Calculated properties

1. InGaAs2 (space group I-42m), Pb substituting for Ga (site 2 of 2), 12.5% Pb: r2SCAN lattice constant a 5.956 Å, lattice constant c 23.67 Å, mean distance from the doped site to its 4 nearest neighbours 2.763 Å, change in volume per atom 2.882 %
2. α-Sr2CrO4 (space group I4/mmm): r2SCAN lattice constant a 3.773 Å, lattice constant c 12.64 Å, density 5.374 g/cm³, mean distance to the nearest neighbour 2.087 Å, mean distance from Cr to its 6 nearest neighbours 1.918 Å; vs measured: a = 3.819, c = 12.505 Å (powder XRD)
3. Pt4Zn3Al (space group C2/m, no. 12), Li-on-Zn substitution (next to 4 Al and 8 Pt), 1-in-12 replacement: PBEsol lattice constant a 5.655 Å, lattice constant b 5.656 Å, lattice constant c 7.523 Å, mean distance from the doped site to its 12 nearest neighbours 2.678 Å, change in volume per atom -0.630 %
4. YAuGa6 (space group P4/mmm): r2SCAN lattice constant a 4.474 Å, lattice constant c 7.641 Å
5. Fe5B2Si (space group Fmmm, no. 69), Al-on-Si substitution, 1-in-4 replacement: PBEsol lattice constant a 7.718 Å, lattice constant b 7.718 Å, lattice constant c 10.12 Å, mean distance from the doped site to its 10 nearest neighbours 2.408 Å, change in volume per atom 0.843 %
6. Cu2BiInSe4 (space group I-42m), Ti substituting for Bi, 1 in 4: r2SCAN lattice constant a 5.944 Å, lattice constant c 11.56 Å, mean distance from the doped site to its 4 nearest neighbours 2.511 Å, change in volume per atom -2.566 %
7. Ti2VC (space group P63/mmc, no. 194): r2SCAN lattice constant a 2.957 Å, lattice constant c 14.03 Å
8. Hf4ZrSTe9 (space group Cm): r2SCAN+D3(BJ) lattice constant a 24.50 Å, lattice constant b 3.936 Å, lattice constant c 9.607 Å, density 7.276 g/cm³, mean distance to the nearest neighbour 2.808 Å, β of the conventional cell 101.9 °
9. Mg3Au2Zn (space group P4/mmm, no. 123), Pt-on-Au substitution, 1-in-16 replacement: r2SCAN lattice constant a 3.302 Å, lattice constant c 9.543 Å, mean distance from the doped site to its 14 nearest neighbours 2.977 Å, change in volume per atom -0.584 %
10. Ti5Ga11 (space group P4mm), Cd substituting for Ga (site 7 of 7), 9.09% Cd: r2SCAN lattice constant a 3.904 Å, lattice constant c 16.58 Å, mean distance from the doped site to its 12 nearest neighbours 2.905 Å, change in volume per atom 2.612 %
11. Ga2PSb (space group I-42d, no. 122): r2SCAN lattice constant a 5.795 Å, lattice constant c 11.49 Å
12. LiAlSe2 (space group Pna21): HSE06 lattice constant a 6.859 Å, lattice constant b 8.282 Å, lattice constant c 6.557 Å; vs measured: a = 6.808 Å (powder X-ray diffraction, on the paper's own axes)
13. Y4PdAg2Ga (space group R-3m, no. 166), Cd-on-Ga substitution, 1-in-4 replacement: r2SCAN lattice constant a 5.077 Å, lattice constant c 24.86 Å, mean distance from the doped site to its 14 nearest neighbours 3.324 Å, change in volume per atom 0.866 %
14. NiSeS (space group P213, no. 198): r2SCAN lattice constant a 5.764 Å, density 5.886 g/cm³, mean distance to the nearest neighbour 2.296 Å, shortest distance between two atoms 2.262 Å
15. Au (space group C2/m, no. 12), substitutional Pd (site 2 of 2), 1-in-27 replacement: r2SCAN lattice constant a 5.016 Å, lattice constant b 2.891 Å, lattice constant c 7.410 Å, mean distance from the doped site to its 12 nearest neighbours 2.892 Å, change in volume per atom -0.644 %
16. ScSb5Se6Te3, 2D sheet: r2SCAN lattice constant a 4.086 Å, lattice constant b 21.36 Å, height between the outermost atoms 7.016 Å
17. CoCu (space group R3m, no. 160), Ni-on-Co substitution (site 1 of 4), 25% Ni-doped: r2SCAN lattice constant a 2.480 Å, lattice constant c 50.20 Å, mean distance from the doped site to its 12 nearest neighbours 2.485 Å, change in volume per atom -0.128 %
18. Hf3GeO8 (space group P2/m, no. 10): HSE06 lattice constant a 4.720 Å, lattice constant b 3.155 Å, lattice constant c 9.471 Å
19. shandite Co3Sn2Se2: r2SCAN lattice constant a 5.472 Å, lattice constant c 14.01 Å
20. Mo2GaC MAX phase (space group P63/mmc, no. 194): r2SCAN lattice constant a 3.060 Å, lattice constant c 13.06 Å; vs measured: a = 3.01, c = 13.18 Å (MAX phase)
21. Ta2MoCrN4 (space group P-6m2, no. 187), Sn-on-Cr substitution, 1-in-4 replacement: r2SCAN lattice constant a 2.872 Å, lattice constant c 11.41 Å, mean distance from the doped site to its 6 nearest neighbours 2.198 Å, change in volume per atom 2.977 %
22. WSiGe (space group Cmmm, no. 65): r2SCAN lattice constant a 4.630 Å, lattice constant b 7.987 Å, lattice constant c 4.624 Å, density 11.05 g/cm³, mean distance to the nearest neighbour 2.621 Å, mean distance from W to its 10 nearest neighbours 2.663 Å
23. Sr5Cu2O8 (space group I4/mmm, no. 139): HSE06 lattice constant a 8.070 Å, lattice constant c 6.509 Å
24. HfZrCN (space group I-4m2, no. 119), P-on-C substitution, 1-in-8 replacement: r2SCAN lattice constant a 4.660 Å, lattice constant c 9.308 Å, mean distance from the doped site to its 6 nearest neighbours 2.449 Å, change in volume per atom 2.764 %
25. HfTi4NbN6 (space group P4mm, no. 99), vanadium-on-Hf substitution, 1-in-4 replacement: r2SCAN lattice constant a 3.047 Å, lattice constant c 12.92 Å, mean distance from the doped site to its 6 nearest neighbours 2.149 Å, change in volume per atom -1.444 %
26. ScSH (space group P-6m2): HSE06 lattice constant a 3.490 Å, lattice constant c 3.508 Å, density 3.501 g/cm³, mean distance to the nearest neighbour 2.234 Å, shortest distance between two atoms 2.015 Å
27. Ti5Al2C3 (space group R-3m), Ge substituting for Al, 1 in 8: r2SCAN lattice constant a 3.066 Å, lattice constant c 48.20 Å, mean distance from the doped site to its 12 nearest neighbours 2.956 Å, change in volume per atom -0.512 %
28. Cu2GaAlTe4 (space group I-42m, no. 121), Hg-on-Cu substitution, 1-in-8 replacement: r2SCAN lattice constant a 6.137 Å, lattice constant c 12.01 Å, mean distance from the doped site to its 4 nearest neighbours 2.804 Å, change in volume per atom 3.190 %
29. LiLa2FeO6 (space group R-3, no. 148), Be-on-Fe substitution, 1-in-4 replacement: r2SCAN (remark: not the ground state) lattice constant a 5.457 Å, lattice constant c 12.96 Å, mean distance from the doped site to its 6 nearest neighbours 1.862 Å, change in volume per atom -0.270 %
30. Ni3Ge2 (space group P2/c): r2SCAN lattice constant a 3.783 Å, lattice constant b 6.690 Å, lattice constant c 4.944 Å
31. MgSn3O4, 2D sheet: HSE06 lattice constant a 10.79 Å, lattice constant b 10.80 Å, height between the outermost atoms 2.408 Å
32. Zn4SSe3 (space group I-42m): r2SCAN lattice constant a 5.597 Å, lattice constant c 11.18 Å